{"formula": "MnRhNiSi", "sg": "F-43m", "xc": "DFT-PBE", "average volume per atom [Å³ per atom]": 13}
{"formula": "monoclinic Cd2Zn3MgO6", "sg": "Cm, No. 8", "case": "-2% biaxial strain in the (100) plane", "xc": "DFT-PBE", "average volume per atom [Å³ per atom]": 14}
{"formula": "PdCuIn", "sg": "P3m1", "xc": "DFT-PBE", "average volume per atom [Å³ per atom]": 16}
{"formula": "cubic Ag3NaI4", "sg": "P-43m, No. 215", "xc": "DFT-PBEsol", "average volume per atom [Å³ per atom]": 36}
{"formula": "hexagonal MnBe2", "sg": "P63/mmc, No. 194", "case": "+1.6% biaxial strain in the (0001) plane", "xc": "PET-MAD-S 1.6 (machine-learned potential)", "average volume per atom [Å³ per atom]": 8}
{"formula": "hcp Mg", "sg": "P63/mmc", "xc": "RPBE+D3", "average volume per atom [Å³ per atom]": 23, "experimental value": "volume 23.79 Å³/atom (diffraction)"}
{"formula": "tetragonal InSc2YN4", "sg": "I4/mmm, No. 139", "xc": "AM05", "average volume per atom [Å³ per atom]": 12}
{"formula": "Ruddlesden-Popper Sr2TiO4", "sg": "I4/mmm", "xc": "SevenNet-l3i5 (machine-learned potential)", "average volume per atom [Å³ per atom]": 14, "experimental value": "volume 13.58 Å³/atom (diffraction)"}
{"formula": "tetragonal Pt2CoSi6", "sg": "I4/mmm, No. 139", "xc": "PET-OMat-S (machine-learned potential)", "average volume per atom [Å³ per atom]": 15}
{"formula": "wolframite-type ScTaO4", "sg": "P2/c", "case": "-1.5% uniaxial strain along [100]", "xc": "PET-OMat-S (machine-learned potential)", "average volume per atom [Å³ per atom]": 12}
{"formula": "tetragonal AlSc2YN4", "sg": "I-4m2, No. 119", "xc": "PET-OMat-S (machine-learned potential)", "average volume per atom [Å³ per atom]": 12}
{"formula": "tetragonal AlMn2ScC", "sg": "P4/mmm, No. 123", "case": "spins alternating (110) planes", "xc": "DFT (LDA)", "average volume per atom [Å³ per atom]": 12}
{"formula": "PdTe2", "sg": "P-3m1", "case": "at 3 GPa", "xc": "MACE-MPA-0 (machine-learned potential)", "average volume per atom [Å³ per atom]": 24, "experimental value": "PdTe2 (P-3m1) at ambient pressure: volume 23.90 Å³/atom (113 K, diffraction)"}
{"formula": "Ta3C2Si", "sg": "P63/mmc", "case": "-1% biaxial strain in the (0001) plane", "xc": "DFT-r2SCAN", "average volume per atom [Å³ per atom]": 13}
{"formula": "W3MoGeSi7", "sg": "Pm", "case": "-2% biaxial strain in the (010) plane", "xc": "DFT-PBEsol", "average volume per atom [Å³ per atom]": 13}
{"formula": "2H-GaS", "case": "-0.75% biaxial strain in the (0001) plane", "xc": "PBE+D3", "average volume per atom [Å³ per atom]": 22, "experimental value": "unstrained GaS (P63/mmc): volume 21.57 Å³/atom (diffraction)"}
{"formula": "orthorhombic PtIrSi2", "sg": "Pmn21, No. 31", "case": "-1.5% uniaxial strain along [010]", "xc": "DFT-PBEsol", "average volume per atom [Å³ per atom]": 14}
{"formula": "trigonal ordered Cd0.5Mg0.5Te", "sg": "P3m1, No. 156", "xc": "MACE-MPA-0 (machine-learned potential)", "average volume per atom [Å³ per atom]": 36}
{"formula": "V2Al", "sg": "P42/mnm", "case": "-2.4% biaxial strain in the (001) plane", "xc": "DFT-PBE", "average volume per atom [Å³ per atom]": 14}
{"formula": "trigonal AlGa2N3", "sg": "P3m1, No. 156", "case": "+1% biaxial strain in the (11-20) plane", "xc": "PET-OMAD-S (machine-learned potential)", "average volume per atom [Å³ per atom]": 11}
{"formula": "orthorhombic TiCrCuS4", "sg": "Ima2, No. 46", "xc": "DFT-PBEsol", "average volume per atom [Å³ per atom]": 17}
{"formula": "Ba2TiPbO6", "sg": "Amm2", "xc": "DFT-PBEsol", "average volume per atom [Å³ per atom]": 14}
{"formula": "AgMgAuSn", "sg": "F-43m", "case": "at 3 GPa", "xc": "DFT-PBE", "average volume per atom [Å³ per atom]": 19}
{"formula": "orthorhombic SnCu2Ag", "sg": "Amm2, No. 38", "case": "-0.75% biaxial strain in the (100) plane", "xc": "optB88-vdW", "average volume per atom [Å³ per atom]": 16}
{"formula": "tetragonal In3Au", "sg": "P4/mmm, No. 123", "xc": "MACE-MPA-0 (machine-learned potential)", "remark": "doubtful: it relaxed to a cell whose proportions differ from the given one's by over 8%", "average volume per atom [Å³ per atom]": 25}
{"formula": "trigonal MoTiS3Se", "sg": "P3m1, No. 156", "xc": "rev-vdW-DF2", "average volume per atom [Å³ per atom]": 19}
{"formula": "19H-SiC", "case": "+2.4% biaxial strain in the (0001) plane", "xc": "CHGNet 0.3.0+D3(BJ) (machine-learned potential)", "average volume per atom [Å³ per atom]": 11, "experimental value": "unstrained SiC (P3m1): volume 10.34 Å³/atom (diffraction)"}
{"formula": "L12 Zn3Nb", "sg": "Pm-3m, No. 221", "xc": "DFT-PBEsol", "average volume per atom [Å³ per atom]": 15, "experimental value": "volume 15.22 Å³/atom (diffraction)"}
{"formula": "rhombohedral GaInZn3O6", "sg": "R3m, No. 160", "case": "at 6 GPa", "xc": "DFT-PBEsol", "average volume per atom [Å³ per atom]": 11}
{"formula": "hexagonal PbCuLa", "sg": "P63/mmc, No. 194", "xc": "DFT-PBEsol", "average volume per atom [Å³ per atom]": 25}
{"formula": "hexagonal ordered Si0.5Ge0.5", "sg": "P-6m2, No. 187", "xc": "optB88-vdW", "average volume per atom [Å³ per atom]": 22}
{"formula": "orthorhombic AuK2F5", "sg": "Cmcm, No. 63", "xc": "SevenNet-l3i5+D3(BJ) (machine-learned potential)", "average volume per atom [Å³ per atom]": 21}